First-principles data

## orthorhombic LiAgO in Cmmm
HSE06 results
elastic Debye temperature: 371.4 K

## AcAg2BSe2S2 in C2
SevenNet-0 (machine-learned potential) results
bulk modulus: 54 GPa

## hexagonal Mg3Rh2PtIn3 in P-62m
PBEsol results
volume: 17.4 Å³/atom

## Hf2N2S in I4/mmm
SG4 results
bulk modulus: 138 GPa

## hexagonal SnSi3 in P-6m2, ε_[0001] = -0.5%, uniaxial
LDA results
density of states within about 0.2 eV of the Fermi level: 0.109 states/eV per atom

## trigonal CaScLi2Ga2 in P-3m1, (0001) in-plane biaxial strain of +4.5%
PBEsol results
density of states within about 0.2 eV of the Fermi level: 0.676 states/eV per atom
energy relative to the unstrained cell: 26.27 meV/atom
mean in-plane stress, positive in tension: 4.276 GPa

## hexagonal ZnAg6Al in P-6m2, at the lattice parameters of MgAg6Al
r2SCAN results
phonon-limited resistivity at 300 K: 8.1 μΩ cm

## tetragonal Cr2B in I4/mcm
rMS-RPBEl results
density of states within about 0.4 eV of the Fermi level: 0.766 states/eV per atom

## Nb3WS8 in R-3m
rVV10 results
elastic constant C33: 60.29 GPa
elastic constant C44: 5.57 GPa
highest zone-centre vibration of the computed cell: 382.8 cm⁻¹
Poisson's ratio (Hill average): 0.297

## trigonal TaTi2C2N in P3m1
SCAN results
volume: 10.3 Å³/atom

## monoclinic Ni8AgAu in P2/m
PBEsol+SOC results
density of states within about 0.2 eV of the Fermi level: 1.571 states/eV per atom
largest spin moment on one atom: 0.664 μB
largest orbital moment on one atom, in size: 0.055 μB

## monoclinic Ga2Al3As5 in Cm
HSE03 results
lowest optical phonon at the zone centre (negative if imaginary): 75.54 cm⁻¹

## tetragonal InScB2P4 in I-42m
HSE06 results
remark: doubtful
hole mass (harmonic mean over directions): 0.677 m_e

## rhombohedral Ge2Sn7C in R3m
PBEsol results
calculated band gap: 0.00 eV

## monoclinic Ba2CaB2O6 in C2/m
r2SCAN+D4 results
volume: 13.7 Å³/atom
expt.: volume = 13.76 Å³/atom (diffraction)

## ErPtP in F-43m
HSE06 results
largest spin moment on one atom: 3.015 μB